DFT results

In7Sb (P-6m2); TPSS; atomic volume 26.6 A^3/atom
Pb2SeTe (P3m1); PBE+rVV10L; atomic volume 40.0 A^3/atom
manganese(II) titanate-II, biaxially strained by +3% in the (0001) plane; MACE-MPA-0 (machine-learned potential); atomic volume 11.8 A^3/atom; vs observed: unstrained MnTiO3 (R-3): volume 10.89 Å³/atom (diffraction)
CdZn2S3 (#156), -1.5% [11-20] uniaxial strain; CHGNet 0.3.0 (machine-learned potential); atomic volume 22.1 A^3/atom
GaAlPSb (#156); DFT (LDA); atomic volume 23.8 A^3/atom
CaAgZn (#12), biaxially strained by -1.5% in the (001) plane; PET-OMAD-S (machine-learned potential); atomic volume 20.8 A^3/atom
Cs3Fe2O4 (#63); PBE+U; atomic volume 22.4 A^3/atom
ScGaN2 (P3m1); DFT-PBEsol; atomic volume 12.8 A^3/atom
Mo3SnS5Se3 (#156); GFN1-xTB (tight binding) (remark: doubtful: it relaxed to a cell whose proportions differ from the given one's by over 8%); atomic volume 18.2 A^3/atom
InSbAl2As4 (#6); PET-MAD-S 1.6 (machine-learned potential); atomic volume 26.5 A^3/atom
barium calcium tungstate (#87), biaxially strained by +2.4% in the (110) plane; DFT-PBEsol; atomic volume 15.1 A^3/atom; vs observed: unstrained Ba2CaWO6 (I4/m): volume 14.76 Å³/atom (diffraction)
Lu2S3 (R-3c), -1% uniaxial strain along [11-20]; DFT-PBEsol; atomic volume 23.1 A^3/atom
LiCaGaAs2 (P3m1); SevenNet-l3i5+D3(BJ) (machine-learned potential); atomic volume 20.5 A^3/atom
CrMoN2 (#164), +1.5% [1-100] uniaxial strain; PET-OMat-S (machine-learned potential); atomic volume 9.3 A^3/atom
NaIn3 (#221); rSCAN; atomic volume 25.1 A^3/atom
FeNi2O3 (#164), biaxially strained by +1.6% in the (10-10) plane; SevenNet-l3i5 (machine-learned potential) (remark: not the ground state); atomic volume 10.0 A^3/atom